Crystal & Space group & System & Theory & Remark & Result & experimental value \\
\hline
WC-type osmium monoboride & - & - & PBEsol & - & bulk elastic modulus 384 GPa & bulk modulus 431 GPa (powder) \\
indium pyrosilicate (In₂Si₂O₇) & Fd3̄m & - & PBEsol & - & computed min. direct gap 2.426 eV & - \\
SnSTe & I2₁2₁2₁ & - & LDA & doubtful: it relaxed to a cell whose proportions differ from the given one's by over 8% & lowest optical-branch frequency at the BZ center (negative for an imaginary mode) -37.81 cm-1 & - \\
Co₅Ge & P2/m & - & HSE06 & - & net spin moment 1.48 μ_B/atom & - \\
PbSnNaKBr₆ & R3 & - & r2SCAN & - & direction-averaged hole mass m_h (harmonic mean) 0.508 mₑ; maximum zone-centre vibrational frequency of the computational cell 150.8 cm-1; ΔH_mix relative to KNaPb₂Br₆ (R3) and KNaSn₂Br₆ (R3) 3.274 meV atom⁻¹ & - \\
ZrHfTl₂S₄Cl₂ & Pm & - & HSE06 & - & density 5.336 g/cm^3; mean NN distance 2.637 angstrom; lattice parameter a 8.508 angstrom; b-axis length 3.721 angstrom; unit-cell edge length c 8.916 angstrom; average nearest-neighbor distance around Hf (CN = 6) 2.539 angstrom & - \\
MoMgN₂ & P6₃/mmc & biaxial ε_∥ = +1%, (0001) plane & LDA & - & E(ε) − E(0) 4.077 meV atom⁻¹; avg. in-plane stress (+ = tension) 7.097 GPa & - \\
Ga₂Ag₂TeS₃ & C2 & - & PBEsol & - & cell volume per atom 22.9 Å^3/atom & - \\
Zn₄CdMgSe₂Te₄ & C222 & under +2.4% shear between [100] and [010] & PBEsol & - & lowest optical-branch frequency at the BZ center (negative for an imaginary mode) 40.11 cm-1 & - \\
GaBP₂ & R3m & biaxial ε_∥ = +3%, (0001) plane & r2SCAN & - & cell volume per atom 16.6 Å^3/atom & - \\
AlGa₃Sr & I4mm & - & r2SCAN & - & density 5.056 g/cm^3; mean NN distance 2.743 angstrom; lattice parameter a 4.444 angstrom; unit-cell edge length c 10.77 angstrom; average of the 16 shortest interatomic distances from the Sr site 3.441 angstrom & - \\
In₃Co₃Ir₃Hf₂Lu & Imm2 & - & PBEsol+DMFT & not the ground state & maximum dynamically screened moment of a d shell in the paramagnetic state 0.711 μB; highest instantaneous on-site magnetic moment of the d electrons 1.534 μB; quasiparticle mass renormalization 2.301 & - \\
Ru₂HfGe & P4/mmm & using the TiRu₂Ge cell parameters & GAM & - & computed band gap 0.00 eV & - \\
beta-Si3N4 & P63/m & - & vdW-DF3-opt2 & - & cell volume per atom 10.6 Å^3/atom & volume 10.39 Å³/atom (200 K, diffraction) \\
AlRh₃Ca₂ & R3̄m & - & r2SCAN & - & D(E) averaged from about 0.2 eV below to about 0.2 eV above E_F 0.449 states/eV per atom; Drude plasma energy ħω_p averaged over directions 3.853 eV; Drude plasma frequency for light polarized in the basal plane 3.686 eV; c-axis unscreened plasma energy 4.168 eV; direction-averaged ρλ 17.19 10⁻¹⁶ Ω m²; bulk resistivity × MFP, basal plane 17.68 10⁻¹⁶ Ω m² & - \\
SnInAg & I4mm & - & r2SCAN+SOC & doubtful & D(E) averaged from about 0.2 eV below to about 0.2 eV above E_F 0.465 states/eV per atom; avg. Fermi velocity v_F 10.20 10⁵ m/s & - \\
Ca₂MgNBi & P4/mmm & - & sX-LDA & - & computed band gap 0.00 eV & - \\
Ga5SbAs4 & I-4m2 & - & GFN1-xTB (tight binding) & - & lowest optical-branch frequency at the BZ center (negative for an imaginary mode) 31.58 cm-1 & - \\
BiInO₄ & P2/c & biaxial ε_∥ = +3%, (001) plane & r2SCAN & - & distance from bismuth to the furthest atom in its first coordination sphere 2.221 angstrom; strain perpendicular to the (001) plane -2.614 % & - \\
Pd2AuAl3 & P4/mmm & - & SOGGA & - & D(E) averaged from about 0.2 eV below to about 0.2 eV above E_F 0.258 states/eV per atom & - \\
Ru₂LuB₂ & I4/mmm & - & PBEsol+U & - & cell volume per atom 13.5 Å^3/atom & - \\
CuLa₂ & I4/mcm & - & LDA & doubtful: it relaxed to a cell whose proportions differ from the given one's by over 8% & cell volume per atom 25.3 Å^3/atom & - \\
NiAu₅ & P4/mmm & - & AM05 & - & computed band gap 0.00 eV & - \\
CuAl4 & R-3m & on the lattice of AgAl4 & PBEsol & - & intrinsic resistivity at 300 K 7.7 micro-ohm cm & - \\
WYO₄ & Cmmm & - & PBEsol & - & cell volume per atom 12.8 Å^3/atom & - \\
Ca₃GeO₅ & P4̄3m & using the Sr₃GeO₅ cell parameters & PBEsol & without LO-TO splitting & highest phonon wavenumber at q = 0 (without LO–TO splitting) 673 cm-1 & - \\
Zn₂CdMgS₄ & R3m & ε_[112̄0] = -1.2%, uniaxial & PBEsol & - & lowest optical-branch frequency at the BZ center (negative for an imaginary mode) 40.58 cm-1; ⟨ε_∞⟩ 5.643; direction-averaged n(0) 2.376 & - \\
HgKRbO₂ & I4mm & - & r2SCAN & - & lattice parameter a 4.029 angstrom; unit-cell edge length c 14.20 angstrom; density 5.148 g/cm^3; mean NN distance 2.278 angstrom & - \\
silicon dioxide (SiO₂) & Pna2₁ & - & HSE06 & - & lowest optical-branch frequency at the BZ center (negative for an imaginary mode) 92.04 cm-1 & - \\
Sn₂Zn₃Te₅ & C2/m & - & r2SCAN & - & average of the 6 shortest interatomic distances from the Zn site 2.948 angstrom & - \\
Mg3BN3 & P63/mmc & -1% biaxial strain in the (0001) plane & PBEsol & - & E(ε) − E(0) 1.846 meV atom⁻¹; avg. in-plane stress (+ = tension) -2.307 GPa & - \\
Ta₂SrBa₃O₉ & P3̄m1 & - & AM05 & - & computed min. direct gap 3.577 eV & - \\